Relaxed structures from a DFT study of C on O's site in SnO2 (P42/mnm)

They can include metastable forms, forms that only their symmetry keeps from distorting, and reference structures, such as a clean host or a free molecule. Many lattices were held, and may come from another functional.

A supercell with the defect (1 C, 47 O and 24 Sn atoms, charge -1, net moment 1 μB), relaxed in r2SCAN:
72
Lattice="9.5296 0 0 0 9.5296 0 0 0 9.6208" pbc="T T T"
Sn 4.769 0.007 0
C 1.431 1.432 0
O 6.223 1.468 0
O 8.095 3.289 0
O 3.366 3.366 0
Sn 0.007 4.77 0
Sn 4.779 4.78 0
O 1.467 6.224 0
O 6.226 6.227 0
O 3.288 8.095 0
O 8.062 8.063 0
Sn 9.503 9.504 0
O 3.901 0.936 1.62
O 8.516 0.866 1.649
Sn 2.375 2.376 1.597
Sn 7.147 2.377 1.61
O 0.935 3.902 1.621
O 5.72 3.861 1.613
O 3.86 5.721 1.613
O 8.591 5.695 1.602
Sn 2.376 7.148 1.61
Sn 7.147 7.147 1.611
O 0.865 8.517 1.649
O 5.694 8.592 1.602
Sn 4.775 0.002 3.209
O 1.447 1.448 3.246
O 6.209 1.477 3.222
O 3.301 3.302 3.201
O 8.079 3.311 3.21
Sn 0.001 4.775 3.209
Sn 4.758 4.759 3.205
O 1.476 6.209 3.222
O 6.215 6.215 3.211
O 3.31 8.08 3.21
O 8.058 8.059 3.223
Sn 9.524 9.525 3.212
O 3.846 0.926 4.81
O 8.582 0.909 4.81
Sn 2.373 2.374 4.81
Sn 7.153 2.387 4.81
O 0.925 3.847 4.811
O 5.688 3.843 4.81
O 3.842 5.689 4.81
O 8.598 5.687 4.81
Sn 7.137 7.138 4.81
Sn 2.386 7.154 4.81
O 0.909 8.582 4.811
O 5.687 8.599 4.81
Sn 4.775 0.002 6.411
O 1.447 1.447 6.375
O 6.208 1.477 6.398
O 3.301 3.302 6.42
O 8.08 3.31 6.411
Sn 0.001 4.775 6.411
Sn 4.758 4.759 6.416
O 1.476 6.21 6.399
O 6.215 6.215 6.409
O 3.31 8.08 6.41
O 8.058 8.059 6.398
Sn 9.524 9.525 6.409
O 3.901 0.936 8
O 8.516 0.866 7.972
Sn 2.375 2.376 8.024
Sn 7.147 2.377 8.011
O 0.936 3.902 8
O 5.721 3.861 8.008
O 3.86 5.721 8.008
O 8.591 5.694 8.018
Sn 2.377 7.148 8.011
Sn 7.147 7.147 8.01
O 0.865 8.517 7.972
O 5.694 8.592 8.019

A supercell with the defect (1 C, 127 O and 64 Sn atoms, charge -1, net moment 1 μB), relaxed in r2SCAN:
192
Lattice="-9.5296 -9.5296 0 9.5296 -9.5296 0 0 -9.5296 12.8278" pbc="T T T"
O -1.442 -15.771 0
Sn 0.006 -14.291 0
O -3.31 -12.84 0
O 1.452 -12.815 0
O -6.242 -10.971 0
O -1.454 -10.984 0
O 3.307 -10.979 0
Sn -4.762 -9.523 0
Sn 0 -9.529 0
Sn 4.766 -9.529 0
C -8.097 -8.098 -0.001
O -3.286 -8.078 0
O 1.458 -8.072 0
O 6.203 -8.059 0
O -6.164 -6.163 0
O -1.45 -6.222 0
O 3.308 -6.221 0
Sn 0 -4.764 0
Sn 4.766 -4.764 0
Sn -4.749 -4.749 0
O -3.299 -3.299 0
O 1.471 -3.327 0
O -1.469 -1.469 0
Sn -0.026 -0.026 0
Sn -2.384 -16.685 1.609
Sn 2.378 -16.681 1.598
O -3.837 -15.218 1.604
O 0.936 -15.153 1.623
O -5.688 -13.366 1.604
O -0.94 -13.363 1.6
O 3.859 -13.34 1.614
Sn -7.156 -11.913 1.609
Sn -2.384 -11.913 1.601
Sn 2.385 -11.91 1.606
Sn 7.149 -11.91 1.615
O -3.833 -10.47 1.6
O 5.688 -10.454 1.607
O 0.928 -10.449 1.605
O -5.623 -8.593 1.623
O -0.92 -8.601 1.605
O 3.835 -8.605 1.604
Sn -2.381 -7.145 1.606
Sn 2.382 -7.147 1.603
O -3.811 -5.671 1.614
O 0.924 -5.694 1.604
O -0.924 -3.841 1.607
O -1.017 -18.196 1.652
O -8.667 -10.547 1.652
Sn -0.004 -19.063 3.214
O -3.339 -17.58 3.22
O 3.302 -15.756 3.203
O -1.461 -15.748 3.211
Sn -4.765 -14.294 3.208
Sn -0.005 -14.282 3.208
Sn 4.76 -14.299 3.204
O -8.05 -12.869 3.22
O -3.309 -12.839 3.21
O 1.45 -12.817 3.214
O 6.218 -12.841 3.215
O -6.219 -10.99 3.211
O -1.457 -10.986 3.208
O 3.305 -10.977 3.211
O 8.06 -10.998 3.228
Sn -4.753 -9.535 3.208
Sn 0 -9.53 3.207
Sn 4.763 -9.527 3.21
O -3.287 -8.08 3.214
O 1.457 -8.073 3.206
O -1.448 -6.224 3.211
O 3.307 -6.222 3.208
Sn 0.002 -4.766 3.21
O 1.448 -17.611 3.256
O 0.915 -20 4.822
O -0.941 -18.144 4.822
O 3.849 -18.132 4.813
Sn -2.384 -16.677 4.811
Sn 2.378 -16.681 4.812
O -3.84 -15.217 4.814
O 0.927 -15.21 4.813
O 5.688 -15.222 4.81
O -5.687 -13.369 4.814
O -0.928 -13.367 4.814
O 3.837 -13.371 4.81
O 8.604 -13.374 4.816
Sn -7.148 -11.913 4.811
Sn -2.384 -11.913 4.809
Sn 2.384 -11.909 4.812
Sn 7.142 -11.917 4.816
O -3.838 -10.458 4.814
O 0.925 -10.453 4.811
O 5.685 -10.455 4.816
O -0.923 -8.604 4.811
O 3.833 -8.605 4.814
Sn -2.379 -7.145 4.811
Sn 2.38 -7.149 4.81
O 0.923 -5.696 4.814
O -1.461 -20.52 6.419
Sn -4.766 -19.056 6.415
Sn -0.003 -19.061 6.415
Sn 4.764 -19.056 6.413
O -3.309 -17.599 6.416
O 1.455 -17.604 6.421
O 6.221 -17.599 6.412
O -6.224 -15.753 6.414
O 3.305 -15.753 6.414
O -1.458 -15.749 6.413
O 8.072 -15.75 6.415
Sn -9.526 -14.295 6.415
Sn -4.767 -14.297 6.416
Sn 0.003 -14.295 6.413
Sn 4.762 -14.297 6.412
O -8.069 -12.839 6.416
O -3.311 -12.841 6.412
O 1.46 -12.839 6.412
O 6.219 -12.841 6.416
O -6.221 -10.987 6.413
O -1.461 -10.99 6.408
O 3.309 -10.987 6.415
Sn -0.002 -9.532 6.413
O 1.455 -8.075 6.407
O -0.928 -22.896 8.014
Sn -2.384 -21.443 8.019
Sn 2.384 -21.438 8.016
O -3.838 -19.988 8.014
O 0.925 -19.983 8.017
O -5.68 -18.132 8.015
O -0.923 -18.134 8.017
O 3.834 -18.135 8.014
Sn -7.151 -16.681 8.016
Sn -2.379 -16.675 8.016
Sn 2.381 -16.679 8.017
Sn 7.146 -16.677 8.017
O -8.603 -15.21 8.015
O -3.842 -15.222 8.018
O 0.924 -15.226 8.014
O 5.689 -15.218 8.014
O -5.692 -13.371 8.018
O -0.925 -13.374 8.012
O 3.842 -13.37 8.014
Sn -2.387 -11.917 8.012
Sn 2.382 -11.913 8.017
O -3.845 -10.455 8.012
O 0.915 -10.471 8.005
O -0.94 -8.614 8.006
Sn -0.006 -23.812 9.62
O -3.309 -22.368 9.618
O 1.45 -22.346 9.614
O -1.457 -20.516 9.62
O 3.305 -20.506 9.617
Sn -4.753 -19.065 9.62
Sn -0.001 -19.059 9.621
Sn 4.764 -19.057 9.618
O -8.081 -17.611 9.571
O -3.287 -17.61 9.614
O 1.457 -17.602 9.621
O 6.191 -17.58 9.608
O -6.227 -15.756 9.625
O -1.448 -15.754 9.617
O 3.307 -15.751 9.62
O 8.069 -15.748 9.617
Sn -4.769 -14.299 9.624
Sn 0.003 -14.296 9.618
Sn 4.765 -14.294 9.62
O 1.479 -12.869 9.608
O -3.311 -12.841 9.613
O -1.469 -10.998 9.6
O 3.311 -10.99 9.617
Sn -0.003 -9.533 9.614
O 0.936 -24.682 11.204
O -0.94 -22.892 11.228
O 3.859 -22.869 11.213
Sn -2.384 -21.443 11.227
Sn 2.385 -21.439 11.222
O -3.833 -20 11.228
O 0.928 -19.979 11.223
O 5.688 -19.983 11.221
O 8.514 -18.196 11.176
O -5.623 -18.122 11.204
O -0.92 -18.13 11.223
O 3.836 -18.135 11.224
Sn -7.152 -16.681 11.229
Sn -2.381 -16.674 11.222
Sn 2.382 -16.677 11.224
Sn 7.146 -16.685 11.219
O -3.811 -15.201 11.213
O 0.924 -15.224 11.224
O 5.692 -15.218 11.224
O -0.924 -13.371 11.221
O 3.842 -13.367 11.224
Sn -2.381 -11.91 11.213
Sn 2.374 -11.914 11.219
O 0.863 -10.546 11.176

A supercell with the defect (1 C, 47 O and 24 Sn atoms, charge -1, net moment 1 μB), relaxed in HSE06:
72
Lattice="9.5124 0 0 0 9.5124 0 0 0 9.5805" pbc="T T T"
Sn 4.76 0.005 0
C 1.43 1.43 0
O 6.213 1.464 0
O 8.076 3.284 0
O 3.36 3.36 0
Sn 0.005 4.76 0
Sn 4.77 4.77 0
O 1.464 6.213 0
O 6.216 6.216 0
O 8.048 8.049 0
O 3.283 8.076 0
Sn 9.488 9.488 0
O 3.894 0.929 1.614
O 8.504 0.867 1.642
Sn 2.371 2.371 1.591
Sn 7.134 2.372 1.603
O 0.929 3.894 1.614
O 5.708 3.852 1.607
O 3.852 5.708 1.606
O 8.576 5.684 1.595
Sn 2.372 7.134 1.603
Sn 7.134 7.134 1.604
O 0.866 8.504 1.643
O 5.684 8.576 1.596
Sn 4.765 0.001 3.196
O 1.445 1.445 3.233
O 6.199 1.472 3.209
O 3.293 3.294 3.187
O 8.061 3.304 3.197
Sn 4.749 4.75 3.191
Sn 0 4.766 3.196
O 1.472 6.199 3.209
O 6.204 6.204 3.198
O 8.043 8.043 3.209
O 3.304 8.062 3.197
Sn 9.507 9.507 3.198
O 3.841 0.923 4.79
O 8.568 0.907 4.79
Sn 2.368 2.368 4.79
Sn 7.139 2.381 4.79
O 0.922 3.841 4.791
O 5.675 3.835 4.79
O 3.834 5.675 4.79
O 8.583 5.676 4.79
Sn 2.381 7.139 4.79
Sn 7.124 7.124 4.79
O 0.907 8.568 4.79
O 5.675 8.584 4.79
O 1.445 1.445 6.347
Sn 4.766 0 6.385
O 6.199 1.472 6.372
O 3.293 3.294 6.394
O 8.062 3.304 6.383
Sn 4.749 4.75 6.389
Sn 0 4.766 6.385
O 1.472 6.2 6.372
O 6.204 6.204 6.382
O 8.043 8.043 6.372
O 3.304 8.062 6.383
Sn 9.507 9.507 6.383
O 8.504 0.866 7.938
O 0.866 8.504 7.938
O 3.894 0.929 7.967
Sn 2.371 2.371 7.99
Sn 7.134 2.372 7.977
O 0.929 3.894 7.967
O 5.708 3.853 7.974
O 3.852 5.708 7.974
O 8.576 5.684 7.985
Sn 2.372 7.134 7.977
Sn 7.134 7.134 7.976
O 5.684 8.576 7.985

A supercell with the defect (1 C, 47 O and 24 Sn atoms, charge -1, net moment 1 μB), relaxed in PBEsol:
72
Lattice="9.5435 0 0 0 9.5435 0 0 0 9.6478" pbc="T T T"
Sn 4.776 0.005 0
C 1.436 1.436 0
O 6.233 1.471 0
O 8.106 3.289 0
O 3.367 3.368 0
Sn 0.005 4.777 0
Sn 4.785 4.786 0
O 1.47 6.234 0
O 6.237 6.237 0
O 3.288 8.107 0
O 8.073 8.073 0
Sn 9.518 9.519 0
O 3.909 0.935 1.624
Sn 2.378 2.378 1.602
Sn 7.158 2.38 1.615
O 0.934 3.907 1.624
O 5.728 3.868 1.617
O 3.868 5.729 1.617
O 8.604 5.701 1.607
Sn 2.38 7.158 1.615
Sn 7.157 7.157 1.616
O 5.7 8.604 1.607
O 8.532 0.865 1.652
O 0.863 8.53 1.652
Sn 4.782 0.001 3.219
O 6.219 1.481 3.231
O 3.303 3.303 3.209
O 8.089 3.313 3.22
Sn 0.001 4.782 3.218
Sn 4.765 4.765 3.214
O 1.481 6.218 3.231
O 6.225 6.225 3.221
O 3.312 8.09 3.219
O 8.069 8.069 3.232
Sn 9.538 9.538 3.221
O 1.451 1.451 3.253
O 3.853 0.925 4.824
O 8.595 0.908 4.824
Sn 2.375 2.376 4.824
Sn 7.163 2.39 4.824
O 5.694 3.849 4.824
O 0.925 3.853 4.824
O 3.848 5.694 4.824
O 8.612 5.693 4.824
Sn 7.147 7.147 4.824
Sn 2.39 7.163 4.824
O 0.907 8.595 4.824
O 5.693 8.613 4.824
Sn 4.781 0.001 6.43
O 1.451 1.451 6.395
O 6.217 1.482 6.417
O 3.303 3.303 6.439
O 8.09 3.312 6.429
Sn 0.001 4.782 6.429
Sn 4.765 4.765 6.434
O 1.48 6.219 6.417
O 6.225 6.226 6.427
O 3.313 8.089 6.428
O 8.069 8.069 6.416
Sn 9.538 9.538 6.427
O 3.906 0.934 8.024
O 8.53 0.863 7.996
Sn 2.378 2.379 8.046
Sn 7.158 2.38 8.033
O 0.935 3.909 8.024
O 5.728 3.868 8.031
O 3.868 5.728 8.031
O 8.604 5.7 8.041
Sn 2.38 7.158 8.033
Sn 7.157 7.157 8.032
O 0.864 8.532 7.996
O 5.7 8.604 8.041
